Simulation summary

Calculations on tetragonal Cd2Hg2ZnS5 (No. 119) with Stillinger-Weber (force field) yield a volume of 24 Å³ per atom.
With r²SCAN, we obtain for Ag2GeTe2S (Cmc21) (remark: doubtful: the gap is so narrow that the bands may be inverted) a hole mass (harmonic mean over directions) of 0.739 m_e.
Calculations on trigonal BaCdO2 (No. 152) with PET-OMat-S (machine-learned potential) yield a volume of 21 Å³ per atom. When BaCdO2 (Pnma) is measured, the volume is 16.86 Å³/atom (diffraction).
Calculations on tetragonal MnFe2Co (No. 139) with PBEsol (remark: doubtful) yield a density of states within about 0.2 eV of the Fermi level of 0.979 states/eV per atom, a mean Fermi velocity of 2.573 10⁵ m/s, a spin polarisation near the Fermi level of 4.82 %, a shear modulus (Hill average) of 137.9 GPa, a Young's modulus (Hill average) of 331.3 GPa and an elastic constant C11 of 291.6 GPa.
Calculations on rhombohedral Ga2TeSe (No. 166) (+4.5% shear strain between [11-20] and [1-100]) with HSE06 yield a theoretical band gap of 0.0 eV. Experimentally, GaTe0.5Se0.5 (alloy, monoclinic, C2/m) has a band gap of 1.8 eV (nanostructure, photoluminescence).
Calculations on Pb4S2SeTe (P4mm) with HISS+SOC (remark: doubtful: the k-points may have missed a band edge, or a crossing of bands) yield a theoretical band gap of 0.3 eV.
With r²SCAN, we obtain for rhombohedral Sc3O (No. 167) a volume of 18 Å³ per atom.
With HSE06, we obtain for SrCu2P4 (I4/mmm) a theoretical band gap of 0.0 eV.
With r²SCAN-L, we obtain for MgNbCu4 (F-43m) (remark: doubtful: it includes the strain energy of another functional's geometry) a formation energy of 0.1 eV per atom.
With WC, we obtain for LiZrIrGe (F-43m) a mean electron effective mass of 0.48 electron masses.
With r²SCAN, we obtain for corundum-type V2O3 (+2.4% uniaxial strain along [0001]) a lattice constant a of 4.931 Å, a lattice constant c of 14.35 Å, a density of 4.943 g/cm³, a mean distance to the nearest neighbour of 1.974 Å, a shortest distance from O to its first shell of neighbours of 1.974 Å and a longest distance from O to its first shell of neighbours of 2.070 Å. As measured, unstrained V2O3 (R-3c) has a density of 4.87 g/cm³ (293 K). As measured, unstrained V2O3 (corundum, R-3c) has a = 4.952, c = 14.003 Å (single crystal, metallic phase).
Calculations on tetragonal Ba2IrZnN (No. 123) (+2% uniaxial strain along [110], other dimensions held) with HISS yield a theoretical band gap of 0.0 eV.
Calculations on tetragonal ZnTiGa2 (No. 123) with PET-MAD-S 1.6 (machine-learned potential) yield a formation energy of -0.4 eV per atom.
With SCAN, we obtain for tetragonal PtZn2 (No. 139) a density of states within about 0.2 eV of the Fermi level of 0.319 states/eV per atom and a mean Fermi velocity of 8.077 10⁵ m/s.
With optB88-vdW, we obtain for L11 PtPd (No. 166) a lowest optical phonon at the zone centre (negative if imaginary) of 98.09 cm⁻¹.
With r²SCAN+D4, we obtain for trigonal InAlPAs (No. 156) (+1.5% shear strain between [1-100] and [0001]) a theoretical band gap of 1.4 eV.
With HSE06+BSE, we obtain for alpha-AlF3 a binding energy of the lowest direct exciton of 1.849 eV, an energy of the lowest bright exciton of 8.998 eV and a refractive index at 589 nm with excitons of 1.425. Measurements on it find a refractive index of 1.35 (at 500 nm).
Calculations on monoclinic Cu2ZnSiSe2Te2 (No. 5) with HSE06 yield a theoretical smallest direct gap of 1.351 eV and a hole mass (harmonic mean over directions) of 0.285 m_e.
With HSE06, we obtain for Pd3PtGe4 (Pm) a volume of 16 Å³ per atom.
With PBEsol, we obtain for cubic Sr2Ge (No. 225) (remark: doubtful: the gap is so narrow that the bands may be inverted) a hole mass (harmonic mean over directions) of 0.485 m_e.
With LDA, we obtain for WRuNi2 (P4/mmm) a formation energy of -0.1 eV per atom.
Calculations on monoclinic KNaGe2H6 (No. 6) with SG4 yield a mean electron effective mass of 0.39 electron masses.
With SCAN+rVV10, we obtain for orthorhombic MgIrZn (No. 74) a density of states within about 0.2 eV of the Fermi level of 0.536 states/eV per atom.
Calculations on tetragonal Ag2AuIn (No. 123) with optPBE-vdW yield a bulk modulus of 82 GPa.